[PBEsol] SrAl2HfO6 (P4/mmm): unit-cell parameter a = 3.673 angstrom, c = 7.360 angstrom, D_calc = 6.958 g/cm³, mean distance to the closest neighbouring atom = 1.973 angstrom, distance from hafnium to the closest atom in its first coordination shell = 2.433 angstrom, longest Hf bond length in the first coordination shell = 2.597 angstrom
[PBEsol] Al2AsSb (P-4m2): unit-cell parameter a = 4.184 angstrom, c = 5.918 angstrom, D_calc = 4.018 g/cm³, mean distance to the closest neighbouring atom = 2.532 angstrom, distance from antimony to the closest atom in its first coordination shell = 2.628 angstrom, longest Sb bond length in the first coordination shell = 2.628 angstrom
[PBE] ReAl6 (Cmcm): unit-cell parameter a = 7.626 angstrom, lattice parameter b = 6.619 angstrom, c = 9.087 angstrom, D_calc = 5.041 g/cm³, mean distance to the closest neighbouring atom = 2.587 angstrom, distance from rhenium to the closest atom in its first coordination shell = 2.541 angstrom [lab value: density 5.1 g/cm³ (X-ray)]
[r²SCAN] zinc silicate phase II, (001)-plane biaxial strain: -0.75%: unit-cell parameter a = 6.971 angstrom, c = 6.518 angstrom, D_calc = 4.673 g/cm³, mean distance to the closest neighbouring atom = 1.730 angstrom, distance from silicon to the closest atom in its first coordination shell = 1.638 angstrom, longest Si bond length in the first coordination shell = 1.638 angstrom [lab value: unstrained Zn2SiO4 (I-42d): a = 7.007, c = 6.464 Å (diffraction structure refinement); unstrained Zn2SiO4 (willemite, R-3): density 4 g/cm³ (specific gravity)]
[PBE+D3(BJ)] tsumoite (bismuth monotelluride): unit-cell parameter a = 4.418 angstrom, c = 23.78 angstrom, D_calc = 8.343 g/cm³, mean distance to the closest neighbouring atom = 3.098 angstrom, distance from bismuth to the closest atom in its first coordination shell = 3.058 angstrom, longest Bi bond length in the first coordination shell = 3.245 angstrom [lab value: a = 6.47 Å (298 K), density 8.23 g/cm³ (tsumoite, calculated from X-ray cell)]
[PBEsol] Zn3Bi2S2Cl8 (C2/m): unit-cell parameter a = 12.36 angstrom, lattice parameter b = 7.188 angstrom, c = 8.983 angstrom, D_calc = 4.542 g/cm³, mean distance to the closest neighbouring atom = 2.541 angstrom, conventional unit-cell parameter β = 118.2 degrees
[PBEsol] A15 Mo3Ga: unit-cell parameter a = 4.915 angstrom, D_calc = 10.00 g/cm³, mean distance to the closest neighbouring atom = 2.530 angstrom, distance from gallium to the closest atom in its first coordination shell = 2.747 angstrom, longest Ga bond length in the first coordination shell = 2.747 angstrom [lab value: a = 4.94 Å (A15)]
[PBE] GeSi3O8 (P2/m), (001)-plane biaxial strain: +2%: unit-cell parameter a = 4.377 angstrom, lattice parameter b = 2.802 angstrom, c = 8.455 angstrom, D_calc = 4.563 g/cm³, mean distance to the closest neighbouring atom = 1.821 angstrom, distance from silicon to the closest atom in its first coordination shell = 1.802 angstrom
[PBEsol] NdNi3C (Pm-3m), P = 6 GPa: unit-cell parameter a = 3.922 angstrom, D_calc = 9.149 g/cm³, mean distance to the closest neighbouring atom = 2.123 angstrom, distance from neodymium to the closest atom in its first coordination shell = 2.773 angstrom, longest Nd bond length in the first coordination shell = 2.773 angstrom, relative change in volume ΔV/V_0 = -3.234 %
[PBE] DyV2Ni10 (Immm): unit-cell parameter a = 4.646 angstrom, lattice parameter b = 8.258 angstrom, c = 8.327 angstrom
[PBEsol] B8N7P (Pm), +1.6% strain applied along the [010] axis: unit-cell parameter a = 4.579 angstrom, lattice parameter b = 2.676 angstrom, c = 8.786 angstrom, D_calc = 3.378 g/cm³, mean distance to the closest neighbouring atom = 1.582 angstrom, distance from phosphorus to the closest atom in its first coordination shell = 1.775 angstrom
[r²SCAN] ruthenium: unit-cell parameter a = 2.706 angstrom, c = 4.271 angstrom, D_calc = 12.39 g/cm³, mean distance to the closest neighbouring atom = 2.646 angstrom, distance from ruthenium to the closest atom in its first coordination shell = 2.646 angstrom, longest Ru bond length in the first coordination shell = 2.706 angstrom [lab value: a = 2.704, c = 4.281 Å (293 K), density 12.45 g/cm³ (hexagonal)]
[PBEsol] wurtzite CdTe (P63mc), at 1.5 GPa: unit-cell parameter a = 4.539 angstrom, c = 7.452 angstrom, D_calc = 5.995 g/cm³, mean distance to the closest neighbouring atom = 2.784 angstrom, distance from cadmium to the closest atom in its first coordination shell = 2.784 angstrom, longest Cd bond length in the first coordination shell = 2.787 angstrom [lab value: CdTe (P63mc) at ambient pressure: a = 4.57, c = 7.47 Å; CdTe (wurtzite, P63mc) at ambient pressure: density 5.9 g/cm³ (300 K)]
[PBEsol] YSc2In2N5 (Imm2), (001)-plane biaxial strain: +0.8%: unit-cell parameter a = 3.305 angstrom, lattice parameter b = 4.685 angstrom, c = 16.13 angstrom, D_calc = 6.362 g/cm³, mean distance to the closest neighbouring atom = 2.274 angstrom, distance from indium to the closest atom in its first coordination shell = 2.298 angstrom
[PBE+U] EuGe4Si2 (Cmcm): unit-cell parameter a = 4.632 angstrom, lattice parameter b = 10.77 angstrom, c = 12.12 angstrom
[PBE] Nd3Ni6Si2 (Im-3m): unit-cell parameter a = 8.930 angstrom
[r²SCAN] thorium dodecaboride (Fm-3m), P = 5 GPa: unit-cell parameter a = 7.546 angstrom, D_calc = 5.591 g/cm³, mean distance to the closest neighbouring atom = 1.818 angstrom, distance from boron to the closest atom in its first coordination shell = 1.736 angstrom, longest B bond length in the first coordination shell = 1.800 angstrom, relative change in volume ΔV/V_0 = -2.037 % [lab value: ThB12 (fcc, Fm-3m) at ambient pressure: a = 7.612 Å]
[LDA] BaPbZr2O6 (Pmm2): unit-cell parameter a = 4.141 angstrom, lattice parameter b = 8.271 angstrom, c = 4.173 angstrom, D_calc = 7.239 g/cm³
[PBE] anatase titanium dioxide: unit-cell parameter a = 3.806 angstrom, c = 9.704 angstrom, D_calc = 3.773 g/cm³, mean distance to the closest neighbouring atom = 1.949 angstrom, smallest separation between any titanium atom and another atom = 1.949 angstrom [lab value: a = 3.78, c = 9.51 Å (anatase, 300 K), density 3.9 g/cm³ (anatase)]
[PBE+D3(BJ)] In4TeSeS2 (P3m1), (0001)-plane biaxial strain: +1.5%: unit-cell parameter a = 4.099 angstrom, c = 16.45 angstrom, D_calc = 5.065 g/cm³, mean distance to the closest neighbouring atom = 2.665 angstrom, distance from sulfur to the closest atom in its first coordination shell = 2.592 angstrom, longest S bond length in the first coordination shell = 2.594 angstrom
[PBEsol] Zr3Mo3GaSn (R3), P = 6 GPa: unit-cell parameter a = 7.342 angstrom, c = 8.883 angstrom, D_calc = 9.010 g/cm³, mean distance to the closest neighbouring atom = 2.611 angstrom, distance from tin to the closest atom in its first coordination shell = 2.855 angstrom, longest Sn bond length in the first coordination shell = 2.963 angstrom
[LDA] Sc2InAlO6 (P-6m2), P = 16 GPa: unit-cell parameter a = 3.293 angstrom, c = 11.28 angstrom, D_calc = 5.138 g/cm³, mean distance to the closest neighbouring atom = 1.936 angstrom
[PBE+D3(BJ)] TaAlF5 (Immm), (001)-plane biaxial strain: +4.5%: unit-cell parameter a = 3.543 angstrom, lattice parameter b = 7.464 angstrom, c = 7.755 angstrom, D_calc = 4.906 g/cm³, mean distance to the closest neighbouring atom = 1.850 angstrom, distance from aluminum to the closest atom in its first coordination shell = 1.771 angstrom
[PBEsol] SnGeSTe (R3m): unit-cell parameter a = 4.112 angstrom, c = 20.53 angstrom, D_calc = 5.815 g/cm³, mean distance to the closest neighbouring atom = 2.791 angstrom
[r²SCAN] Sr4ZrHf3O12 (Pmmm), at 2 GPa: unit-cell parameter a = 4.101 angstrom, lattice parameter b = 5.801 angstrom, c = 11.60 angstrom, D_calc = 7.033 g/cm³, mean distance to the closest neighbouring atom = 2.214 angstrom, average distance from the Hf site to its 6 nearest neighbors = 2.047 angstrom
[PBE] V4Ni4Si7 (I4/mmm): unit-cell parameter a = 12.33 angstrom, c = 4.846 angstrom
[PBEsol] Pt3IrGe2Si2 (Pm), (010)-plane biaxial strain: +1.5%: unit-cell parameter a = 5.672 angstrom, lattice parameter b = 3.560 angstrom, c = 6.118 angstrom, D_calc = 13.16 g/cm³, mean distance to the closest neighbouring atom = 2.448 angstrom, distance from iridium to the closest atom in its first coordination shell = 2.405 angstrom
[PBE] ZrSi2O6 (C222): unit-cell parameter a = 5.211 angstrom, lattice parameter b = 9.974 angstrom, c = 6.042 angstrom, D_calc = 2.574 g/cm³, mean distance to the closest neighbouring atom = 1.667 angstrom, distance from silicon to the closest atom in its first coordination shell = 1.627 angstrom
[PBEsol] SnGeSi3 (R3m): unit-cell parameter a = 4.028 angstrom, c = 49.48 angstrom, D_calc = 3.949 g/cm³, mean distance to the closest neighbouring atom = 2.412 angstrom
[PBE+D3(BJ)] W3MoS8 (P-6m2), (0001)-plane biaxial strain: -4.5%: unit-cell parameter a = 3.010 angstrom, c = 24.61 angstrom, D_calc = 7.776 g/cm³, mean distance to the closest neighbouring atom = 2.380 angstrom, distance from tungsten to the closest atom in its first coordination shell = 2.383 angstrom, longest W bond length in the first coordination shell = 2.383 angstrom
[LDA] manganese telluride (P63/mmc), P = 4 GPa: unit-cell parameter a = 3.909 angstrom, c = 5.032 angstrom, D_calc = 9.104 g/cm³, mean distance to the closest neighbouring atom = 2.550 angstrom, distance from manganese to the closest atom in its first coordination shell = 2.516 angstrom, longest Mn bond length in the first coordination shell = 2.584 angstrom [lab value: MnTe (hexagonal, P63/mmc) at ambient pressure: density 6 g/cm³ (298 K)]
[PBEsol] NaLiS2 (P63/mmc), +0.8% strain applied along the [1-100] axis: unit-cell parameter a = 4.153 angstrom, c = 10.31 angstrom, D_calc = 2.040 g/cm³, mean distance to the closest neighbouring atom = 2.425 angstrom, distance from lithium to the closest atom in its first coordination shell = 2.612 angstrom, longest Li bond length in the first coordination shell = 2.629 angstrom